| compound | space group | system | theory | remark | result | lab value |
|---|---|---|---|---|---|---|
| Ti$_5$HfC$_2$N$_2$ | C2, No. 5 | - | DFT (PBEsol) | - | density of states within about 0.2 eV of the Fermi energy 0.747 states/eV per atom | - |
| In$_2$CTe | R3m, No. 160 | - | PW91 | - | density of states within about 0.2 eV of the Fermi energy 0.016 states/eV per atom | - |
| Sn$_2$CuCo | P$\bar{3}$m1, No. 164 | - | WC | - | density of states within about 0.2 eV of the Fermi energy 0.648 states/eV per atom; average v$_F$ 5.378 10⁵ m/s | - |
| Ru$_3$Se$_4$ | - | 2D form, at the lattice parameters of Mo$_3$Se$_4$ | DFT (PBEsol) | - | density of states within about 0.2 eV of the Fermi energy 0.782 states/eV per atom | - |
| Mg3CuO4 | Pm-3m | - | DFT (PBE) | - | density of states within about 0.2 eV of the Fermi energy 0.173 states/eV per atom | - |
| HgSnSeTe | - | 2D form | WC | - | density of states within about 0.2 eV of the Fermi energy 0.335 states/eV per atom | - |
| Pd$_2$PtFe | Fm$\bar{3}$m, No. 225 | under an applied pressure of 2 GPa | DFT (PBEsol) | - | density of states within about 0.2 eV of the Fermi energy 0.837 states/eV per atom; average v$_F$ 2.984 10⁵ m/s; spin polarisation near the Fermi level -19.88 %; maximum local spin moment 3.200 μB | - |
| AlIn$_3$PSb$_3$ | R3m, No. 160 | - | DFT (PBEsol) | - | density of states within about 0.2 eV of the Fermi energy 0.432 states/eV per atom | - |
| AlIrCu | Pmmm, No. 47 | - | DFT (r2SCAN) | - | density of states within about 0.2 eV of the Fermi energy 0.341 states/eV per atom; average v$_F$ 8.379 10⁵ m/s | - |
| Pd$_6$CoMn | P4/mmm, No. 123 | - | DFT-LDA | - | density of states within about 0.2 eV of the Fermi energy 1.314 states/eV per atom; spin polarisation near the Fermi level -46.78 %; maximum local spin moment 3.807 μB | - |
| Zn$_2$HgMg | Fm$\bar{3}$m, No. 225 | - | DFT (PBEsol) | - | density of states within about 0.2 eV of the Fermi energy 0.322 states/eV per atom; average v$_F$ 13.30 10⁵ m/s | - |
| SnVSe$_4$ | - | 2D form, ε = +2% along the shortest lattice translation, zero transverse strain | DFT (PBE) | - | density of states within about 0.2 eV of the Fermi energy 0.483 states/eV per atom | - |
| Al$_2$CoRu | P4/mmm, No. 123 | - | DFT (PBEsol) | - | density of states within about 0.2 eV of the Fermi energy 0.588 states/eV per atom; average v$_F$ 3.833 10⁵ m/s | - |
| WMoPdSi3 | Amm2 | - | DFT (r2SCAN) | - | density of states within about 0.2 eV of the Fermi energy 0.691 states/eV per atom | - |
| WZr$_2$Ge$_6$ | C222, No. 21 | - | DFT (PBEsol) | - | density of states within about 0.2 eV of the Fermi energy 0.271 states/eV per atom | - |
| Mo$_3$WN$_4$ | P2/m, No. 10 | +1% [010] uniaxial strain | DFT (r2SCAN) | - | density of states within about 0.2 eV of the Fermi energy 0.418 states/eV per atom | - |
| CoFeSi$_4$ | R$\bar{3}$m, No. 166 | - | vdW-DF | - | density of states within about 0.2 eV of the Fermi energy 0.643 states/eV per atom | - |
| InP | P4/nmm, No. 129 | - | DFT-LDA | doubtful | density of states within about 0.2 eV of the Fermi energy 0.276 states/eV per atom | - |
| In$_2$Cd$_3$ | P$\bar{3}$m1, No. 164 | - | DFT (PBE) | - | density of states within about 0.2 eV of the Fermi energy 0.403 states/eV per atom | - |
| D019 SnTi$_3$ | P6$_3$/mmc, No. 194 | - | DFT (r2SCAN) | - | density of states within about 0.2 eV of the Fermi energy 0.972 states/eV per atom; melting point 1857 K | melting point 1943 K (quoted from the Ti-Sn phase diagram) |
| TiNb2N3 | Immm | +2% uniaxial strain along [001] | DFT (PBE) | - | density of states within about 0.2 eV of the Fermi energy 0.440 states/eV per atom; energy relative to the unstrained structure 4.311 meV per atom; tension-positive uniaxial stress 6.294 GPa | - |
| WAsBr | P-6m2 | - | PBE+D3(BJ) | - | density of states within about 0.2 eV of the Fermi energy 0.746 states/eV per atom | - |
| Bi$_2$Pt | I4/mmm, No. 139 | - | PBE+D3(BJ) | - | density of states within about 0.2 eV of the Fermi energy 0.437 states/eV per atom; average v$_F$ 7.821 10⁵ m/s | - |
| ErS | Fm-3m | - | WC | not the ground state | density of states within about 0.2 eV of the Fermi energy 7.503 states/eV per atom; average v$_F$ 0.311 10⁵ m/s; spin polarisation near the Fermi level -97.50 %; maximum local spin moment 2.290 μB | - |